PBE+U predicts that EuBiW2O9 (Pnma) has a lattice parameter along the a axis of 33.181 Å, a lattice constant b of 5.760 Å and a lattice constant c of 3.968 Å. As measured, EuBiW2O9 (Pnma) has a = 32.295, b = 5.652, c = 3.985 Å (293 K, diffraction, on the paper's own axes). r2SCAN-L gives cubic ZrC a lattice parameter along the a axis of 4.708 Å. Experiment gives it a = 4.7 Å. r2SCAN0 predicts that Tl2BiP2S7 (C2/c) has a lattice parameter along the a axis of 23.236 Å, a lattice constant b of 6.764 Å, a lattice constant c of 18.947 Å and a unit-cell angle β of 120.71 °. optB86b-vdW predicts that hcp Tl has a lattice parameter along the a axis of 3.512 Å and a lattice constant c of 5.558 Å. As measured, it has a = 3.456, c = 5.526 Å (α, 293 K). B3LYP gives monoclinic Li2ZrO3 a lattice parameter along the a axis of 5.547 Å, a lattice constant b of 9.010 Å, a lattice constant c of 5.522 Å and a unit-cell angle β of 114.44 °. As measured, Li2ZrO3 (C2/c) has a = 5.427, b = 9.031, c = 5.423 Å (powder X-ray diffraction, on the paper's own axes). revTPSS gives B6P (R-3m) a lattice parameter along the a axis of 5.971 Å and a lattice constant c of 11.794 Å. Experimentally, it has a = 5.992, c = 11.861 Å (rhombohedral, ceramic, hexagonal setting, powder X-ray diffraction). BEEF-vdW predicts that ZrI3 (Pmmn) has a lattice parameter along the a axis of 6.735 Å, a lattice constant b of 13.507 Å and a lattice constant c of 7.813 Å. Measurements on ZrI3 (Pmmn) find a = 6.679, b = 12.594, c = 7.292 Å (293 K, diffraction, on the paper's own axes). r2SCAN+rVV10 predicts that KIn(TeO3)2 (Pnma) has a lattice parameter along the a axis of 13.198 Å, a lattice constant b of 5.853 Å and a lattice constant c of 8.091 Å. In the lab, it shows a = 13.304, b = 5.834, c = 8.251 Å (298 K, diffraction, on the paper's own axes).